Computed values

Compound; Symmetry; Case; measured; Theory; Remark; Result
CuAu-I ordered InGaAs2; P-4m2; -; -; MS2; -; volume 25.3 Å³ per atom
NiCu₂Ir₂; C2/m, monoclinic; -; -; DFT-PBEsol; doubtful: it relaxed to a cell whose proportions differ from the given one's by over 8%; "density of states within about 0.2 eV of the Fermi level 0.898 states/eV per atom; spin polarisation near the Fermi level -7.20 %; shear modulus (Hill average) 118.5 GPa; Young's modulus (Hill average) 307.2 GPa; elastic constant C11 478.1 GPa; elastic constant C12 172.2 GPa"
Li4OBrI; I4mm; -; -; DFT-PBEsol; -; formation energy -1.67 eV per atom
Sr3Lu2O5Te; P4/mmm; -; -; DFT-r2SCAN; -; formation energy -3.17 eV per atom
SrZn2O3; Cmmm; -; -; DFT-HSE06; -; calculated smallest direct gap 2.773 eV
Ni₃Cu₃Pt₂; Fmmm, orthorhombic; -; -; MACE-MPA-0 (machine-learned potential); -; volume 12.5 Å³ per atom
NiTa; P4/mmm, tetragonal; -; -; r2SCAN+rVV10; -; "density of states within about 0.2 eV of the Fermi level 0.905 states/eV per atom; mean Fermi velocity 4.603 10⁵ m/s"
ordered RbLiMg₀.₅Zn₀.₅Se₂; C222, orthorhombic; -; -; PBEsol+D3(BJ); -; volume 23.2 Å³ per atom
ordered ZrS₀.₅Se₀.₅Te; P3m1, trigonal; -3% biaxial strain in the (0001) plane, other dimensions held; -; DFT-HSE06; -; density of states within about 0.2 eV of the Fermi level 0.159 states/eV per atom
PdVSi; P6₃mc, hexagonal; on the lattice of VCoSi; -; DFT-PBEsol; -; density of states within about 0.2 eV of the Fermi level 0.935 states/eV per atom
L12 Cu3Al; Pm-3m; -; -; HSE12s; -; calculated band gap 0.00 eV
MgNb2O5; Cmcm; -; -; PET-OMat-S (machine-learned potential); -; volume 14.6 Å³ per atom
PdFe₄Hf; F4̄3m, cubic; -; -; MACE-MPA-0 (machine-learned potential); -; "longitudinal speed of sound in a polycrystal 5.497 km/s; transverse speed of sound in a polycrystal 2.940 km/s; elastic Debye temperature 408.4 K"
AlCu₂Ti; Fm3̄m, cubic; -3% uniaxial strain along [110]; unstrained AlCu2Ti (Fm-3m): volume = 13.66 Å³/atom (diffraction); AM05; -; volume 13.1 Å³ per atom
MoZr₃Si₂; Cmmm, orthorhombic; -; -; DFT-PBEsol; -; bulk modulus 150 GPa
orthorhombic tungsten diphosphide; -; -1% biaxial strain in the (100) plane; -; MACE-MPA-0 (machine-learned potential); -; lowest optical phonon at the zone centre (negative if imaginary) 104.4 cm⁻¹
Bi2O2Te; I4/mmm; -; -; PET-OMAD-S (machine-learned potential); -; volume 19.8 Å³ per atom
ordered Ga₀.₅Al₀.₅P₀.₂₅As₀.₇₅; Fmm2, orthorhombic; -0.75% biaxial strain in the (001) plane; -; DFT-r2SCAN; -; static dielectric constant 11.3
SrAlAgSn2; I-4m2; -; -; DFT-r2SCAN; -; volume 25.9 Å³ per atom
ordered Ba₂BO₃Br₀.₅Cl₀.₅; P3m1, trigonal; -; -; MACE-MPA-0+D3(BJ) (machine-learned potential); -; formation energy -2.97 eV per atom
C₂NbMo₃; P3̄m1, trigonal; -; -; DFT-PBEsol; -; volume 12.6 Å³ per atom
PbCdSb₂; I4̄2d, tetragonal; -; -; DFT-PBEsol; -; volume 35.8 Å³ per atom
LaAg₅Ba₂Se₅S; Cm, monoclinic; -; -; DFT-r2SCAN; -; electron effective mass 0.63 electron masses
ordered Mg₀.₂Cd₀.₂Hg₀.₆Se; R3m, rhombohedral; -; -; WC; doubtful: it includes the strain energy of another functional's geometry; formation energy -0.49 eV per atom